DFT results

Calculations on Cu2O in Pn-3m (-0.75% uniaxial strain along [001]) with PBE+D3(BJ) yield a calculated smallest valence-to-conduction band gap at the same k-point of 0.519 eV. Experimentally, unstrained Cu2O (Pn-3m) has a band gap of 2.17 eV (300 K, direct).

With GGA-PBE, we obtain for Ba2CdGeO5 in Pmm2, orthorhombic a DOS near EF (about ±0.2 eV) of 0.156 states/eV per atom.

Calculations on a two-dimensional crystal of MoSTe with CHGNet 0.3.0 (machine-learned potential) yield an average in-plane Young's modulus of the sheet of 44.31 N/m.

Calculations on N3Sc2Y in P2_1/m, monoclinic with GGA-PBEsol yield an E_form of -1.9 eV per atom.

With GGA-PBE, we obtain for CuGaO2 in P3m1, trigonal a DOS near EF (about ±0.2 eV) of 0.411 states/eV per atom, an avg. Fermi velocity vF of 1.451 10⁵ m/s, an electron spin polarization in an energy window around EF of -27.06 % and a maximum atom-resolved spin moment of 0.146 μB.

With LDA, we obtain for Ge2Te5Y2 in P-3m1, trigonal (uniaxial [1-100] strain of -1.5%) a mh* (harmonic average over directions) of 0.296 mₑ, an E_strained − E_unstrained of 1.486 meV/atom and a σ (uniaxial, tension positive) of -1.075 GPa.

With r2SCAN+D3(BJ), we obtain for S5Te3V2W2 in Cm, monoclinic ((100)-plane biaxial strain: +2.4%) an average volume per atom of 21 A^3/atom.

Calculations on HfO2 in P4_2/nmc, tetragonal (at 10 GPa) with GGA-PBE (remark: doubtful) yield a wavenumber of the lowest-lying optical phonon at the Brillouin zone centre (negative if imaginary) of 109.7 cm⁻¹.

Calculations on In2SeTe in P-6m2, hexagonal ((0001)-plane biaxial strain: +3%) with LDA yield an average volume per atom of 33 A^3/atom.

With GGA-PBE, we obtain for D023 HfAl3 in I4/mmm a DOS near EF (about ±0.2 eV) of 0.283 states/eV per atom.

Calculations on Cu2FeSe4Sn in I-42m, tetragonal with GGA-PBEsol (remark: not the ground state) yield an average volume per atom of 22 A^3/atom.

Calculations on rock-salt NiO with GGA-PBE (remark: not the ground state) yield an avg. Fermi velocity vF of 2.885 10⁵ m/s, an arithmetic mean of the Voigt and Reuss shear moduli of 50.90 GPa, a C44 of 58.44 GPa, a maximum atom-resolved spin moment of 1.450 μB, a transverse acoustic velocity vT in polycrystalline form of 2.770 km s⁻¹ and a Debye characteristic temperature from elastic data of 440.9 K. When it is measured, the shear modulus is 90.8 GPa (at 298 K, from the elastic constants), the C44 is 105 GPa (NaCl-type, 296 K), the ordered moment is 1.9 μB (for Ni), the transverse speed of sound is 3.65 km/s (298 K) and the Debye temperature is 595 K (NaCl structure, calorimetric).